First-principles data

| compound | space group | system | functional | V/N [Å^3/atom] | experiment |
|---|---|---|---|---|---|
| CeGa | Pm-3m | - | OFR2 | 23.8 | - |
| Ba₃MoN₃ | Cmcm, no. 63 | - | r2SCAN | 22.4 | - |
| K₂PdSe₂ | Cmc2₁, no. 36 | - | PET-OMat-S (machine-learned potential) | 28.8 | - |
| tellurium disulfide | P3̄m1, no. 164 | - | rev-vdW-DF2 | 24.2 | - |
| Li₂NbVTe₄ | P6̄m2, no. 187 | - | PBEsol | 21.4 | - |
| AgH₄C₂N₃Te₂ | P2₁/c, no. 14 | - | rVV10 | 15.9 | - |
| TaTiNi₂ | P4/mmm, no. 123 | - | PET-OMat-S (machine-learned potential) | 14.1 | - |
| FeIr₄ | C2/m, no. 12 | biaxial ε_∥ = -2%, (001) plane | PBEsol | 13.2 | - |
| YGaN₂ | R3̄m, no. 166 | - | PBEsol | 11.8 | - |
| iron indium sulfide | I4̄, no. 82 | biaxial ε_∥ = -0.5%, (110) plane | PBEsol | 23.1 | - |
| Pt₂NiAl₃ | P4̄m2, no. 115 | external pressure of 8 GPa | WC | 15.8 | - |
| Na2ThF6 | Immm | - | r2SCAN-L | 14.2 | - |
| Co₇Ni₂Cu | P3m1, no. 156 | external pressure of 4 GPa | PBEsol | 10.3 | - |
| rhodium monoarsenide | P6₃/mmc, no. 194 | - | PET-OMat-S (machine-learned potential) | 16.6 | RhAs (Pnma): volume = 15.09 Å³/atom (diffraction) |
| NiPt | P2/m, no. 10 | uniaxial strain ε = +1% along [001] | PBEsol | 12.9 | - |
| Ta₂CoMo₆ | C2/m, no. 12 | - | r2SCAN | 15.7 | - |
| Cu₂HgSiS₂TeSe | P1, no. 1 | biaxial ε_∥ = -4.5%, (001) plane | PBEsol | 20.9 | - |
| 4H-germanium | - | uniaxial strain ε = +3% along [0001] | GFN1-xTB (tight binding) | 24.7 | unstrained Ge (Fd-3m): volume = 22.64 Å³/atom (298 K, diffraction) |
| Ca₂CeAgS₄ | P2/m, no. 10 | - | MACE-MPA-0 (machine-learned potential) | 23.1 | - |
| delta-WN | P-6m2 | +1.5% uniaxial strain along [0001] | r2SCAN-L | 10.4 | unstrained WN (P-6m2): volume = 10.23 Å³/atom (diffraction) |
| Ba₃In₂As₂P₂ | Cm, no. 8 | - | SOGGA | 28.9 | - |
| Sc₂IrZn | Fm3̄m, no. 225 | - | PBEsol | 17.0 | - |
| Sc2Se2S | R3m | - | r2SCAN+rVV10 | 23.3 | - |
| Au₂Nb₂SeS₅ | Cm, no. 8 | - | SevenNet-0 (machine-learned potential) | 19.0 | - |
| CeNiMg₃Al | Cmcm, no. 63 | - | PBEsol | 20.4 | - |
| Y4SnTe4 | C2/m | +1.5% biaxial strain in the (100) plane | PBEsol | 31.7 | - |
| InGa₄P₂As₃ | Imm2, no. 44 | - | SCAN | 22.7 | - |
| CuRuTi₂ | P4/mmm, no. 123 | - | PET-OMat-S (machine-learned potential) | 14.6 | - |
| C₁₈H₁₀Cl₂N₂O₄ | P2₁/c, no. 14 | - | optPBE-vdW | 10.4 | volume = 10.73 Å³/atom (300 K, diffraction) |
| MgHg5S2Te4 | P3m1 | - | r2SCAN | 32.0 | - |
| Sr₄In₆O₁₂S | I4̄3m, no. 217 | - | r2SCAN | 22.4 | - |
| Na₂Al₂As₃ | P2₁/c, no. 14 | biaxial ε_∥ = +2.4%, (010) plane | PET-MAD-S 1.6 (machine-learned potential) | 23.7 | unstrained Na2Al2As3 (P21/c): volume = 22.70 Å³/atom (diffraction) |